crystal & symmetry & case & method & remark & formation energy per atom [eV atom⁻¹] & experiment \\
\hline
double perovskite Bi₂CrFeO₆ & - & - & DFT-PBEsol & not the ground state & -1.44 & - \\
Ba2BiVO6 & P4/mmm & - & DFT-PBE & doubtful: it includes the strain energy of another functional's geometry & -2.24 & - \\
ordered In₀.₂₅Ga₀.₅Sc₀.₂₅N & P3m1, #156 & - & PET-MAD-S 1.6 (machine-learned potential) & - & -0.77 & - \\
Fe₅Rh₄Co & P4/m, #83 & - & MACE-MPA-0 (machine-learned potential) & - & -0.05 & - \\
ScNi4Ge2 & P42/mnm & - & DFT-PBE & - & -0.50 & - \\
TaSi₂ (tantalum disilicide) & P6/mmm, #191 & - & MACE-MPA-0 (machine-learned potential) & - & 0.03 & TaSi2 (P6222): formation enthalpy -28.466 kcal/mol (298 K) \\
TiPtS₂Se₂ & P2/m, #10 & - & PBE+D3(BJ) & - & -0.76 & - \\
TaCrN₂ & Pmm2, #25 & - & DFT-r2SCAN & doubtful: it includes the strain energy of another functional's geometry & -0.84 & - \\
Pb₃Zr₂O₇ & I4/mmm, #139 & - & DFT-PBEsol & - & -2.24 & - \\
Tb₃Ni₂Bi₂Sb & P6₃/mmc, #194 & - & DFT-PBE & - & -0.69 & - \\
NaGeI₃ & R3m, #160 & - & MS2 & doubtful: it includes the strain energy of another functional's geometry & -0.73 & - \\
CuAlSSe & Pmm2, #25 & - & rSCAN & doubtful: it includes the strain energy of another functional's geometry & -0.86 & - \\
2H-cadmium(II) iodide & - & - & SevenNet-l3i5+D3(BJ) (machine-learned potential) & - & -0.86 & formation enthalpy -204 kJ/mol, or -0.705 eV/atom (CdI2 type) \\
Ge5Se4Te & C2/m & - & LAK & - & 0.00 & - \\
AuSbO₂ & R3̄m, #166 & - & DFT-PBEsol & doubtful & -0.57 & - \\
FeCoSi₄ & Imma, #74 & - & DFT-r2SCAN & - & -0.24 & - \\
ordered CuTa₀.₅Nb₀.₅O₃ & R3, #146 & - & DFT-PBE & - & -1.97 & - \\
CoGe₂ (cobalt digermanide) & P3̄m1, #164 & - & PET-OMat-S (machine-learned potential) & - & 0.07 & - \\
Eu₂LaPd₄Zn₄ & Immm, #71 & - & PBE+U & - & -0.61 & - \\
ordered Ti₀.₅Zr₀.₅Se₂ & - & two-dimensional crystal & MACE-MPA-0 (machine-learned potential) & - & -1.21 & - \\
LiBH8O7 & P-1 & - & PBE+D3(BJ) & - & -1.30 & - \\
BiTeCl (bismuth telluride chloride) & P6₃mc, #186 & - & PET-MAD-S 1.6+D3(BJ) (machine-learned potential) & - & -0.73 & formation enthalpy -165 kJ/mol, or -0.571 eV per atom (give or take 0.023, at 298 K, from vapour pressures) \\
1T-FeCl2 & P-3m1 & started as octahedral (1T) & DFT-PBEsol & doubtful: it includes the strain energy of another functional's geometry & -0.75 & FeCl2 (trigonal, R-3m): formation enthalpy -342 kJ/mol \\
CuAl5Se8 & F-43m & - & optB88-vdW & - & -0.87 & - \\